Simulation summary

HSE06@PBE gives zinc-blende GaN in F-43m (at 4 GPa) a calculated band gap Eg of 2.92 eV. When GaN (cubic, F-43m) at ambient pressure is measured, the band gap is 3.3 eV. PBE+SOC gives rocksalt InAs a calculated band gap Eg of 0.00 eV. When InAs (cubic, F-43m) is measured, the band gap is 0.35 eV (293 K). HSE gives a free-standing 2D crystal of SnO (fixed CdO cell) a calculated band gap Eg of 2.88 eV. HSE06@PBE gives Mg3P2 in Pn-3m a calculated band gap Eg of 1.80 eV. When Mg3P2 (Ia-3) is measured, the band gap is 1.6 eV (approximate value). HSE06@PBE gives GaIn₂BP₄ in Cm, #8 (external pressure of 4 GPa) a calculated band gap Eg of 0.62 eV. DFT-LDA predicts that zincblende ZnS in F4̄3m, #216 ((001) plane strained biaxially by +2%, remaining dimensions unchanged) has a calculated band gap Eg of 1.91 eV. Experimentally, unstrained ZnS (sphalerite, F-43m) has a band gap of 3.6 eV (at Γ). DFT-LDA gives Cu₄SnP₁₀ in R3m, #160 a calculated band gap Eg of 0.00 eV. DFT-LDA gives AlBN₂ in P6̄m2, #187 (external pressure of 1 GPa) a calculated band gap Eg of 2.14 eV. rSCAN gives Ru5NiGe3Si3 in Imm2 (+2.4% uniaxial strain along [010], other dimensions held) a calculated band gap Eg of 0.00 eV. DFT-LDA gives a sheet of MoReS4 (+6% biaxial strain in its plane) a calculated band gap Eg of 0.00 eV. GGA-PBEsol predicts that a sheet of LaI2 (+1.6% biaxial strain in its plane) has a calculated band gap Eg of 0.00 eV. GGA-PBE predicts that AgCu₂Sn in Pm, #6 ([001] axis strained by +3.6%, remaining dimensions unchanged) has a calculated band gap Eg of 0.00 eV. r²SCAN gives rock-salt RbF in Fm-3m a calculated band gap Eg of 6.36 eV. In the lab, RbF (Fm-3m) shows an optical gap of 9.5 eV (lowest absorption peak). optB88-vdW gives alpha-Al (face-centered cubic starting structure) a calculated band gap Eg of 0.00 eV. Experiment gives it a band gap of 0 eV (a metal, no gap). rVV10 predicts that Ge₂Au₂Te₅ in P3̄m1, #164 (fixed Ge₂Sb₂Te₅ cell) has a calculated band gap Eg of 0.00 eV. GGA-PBEsol predicts that Sn₃SeTe₂ in I4/mmm, #139 has a calculated band gap Eg of 0.00 eV. GW (G₀W₀@LDA) predicts that cubic SrSnO₃ has a calculated band gap Eg of 2.59 eV. As measured, SrSnO3 (Pnma) has a band gap of 3.93 eV. optB88-vdW gives In4Se3S in P3m1 a calculated band gap Eg of 0.16 eV. GGA-PBEsol predicts that Co3Ir2Si10 in R-3m (-2.4% biaxial strain in the (010) plane) has a calculated band gap Eg of 0.00 eV. HSE06@PBE predicts that ordered Mg₀.₅Hg₀.₅S in R3m, #160 ([112̄0] axis strained by -2.4%, remaining dimensions unchanged) has a calculated band gap Eg of 1.79 eV. GGA-PBE predicts that W₂MoO₉ in Cmmm, #65 ((010) biaxial strain, ε = -3%) has a calculated band gap Eg of 0.31 eV. DFT-LDA predicts that h-MgO in P6₃/mmc, #194 has a calculated band gap Eg of 3.49 eV. When MgO (magnesia, Fm-3m) is measured, the band gap is 7.8 eV. GGA-PBEsol gives Mn₆RuPtN₂ in P4/mmm, #123 ((001) biaxial strain, ε = -0.75%) (remark: doubtful) a calculated band gap Eg of 0.00 eV. PBE0@PBE gives InP₃O₉ in Cc, #9 a calculated band gap Eg of 7.07 eV. Experimentally, InP3O9 (phase not stated) has a band gap of 5.6 eV.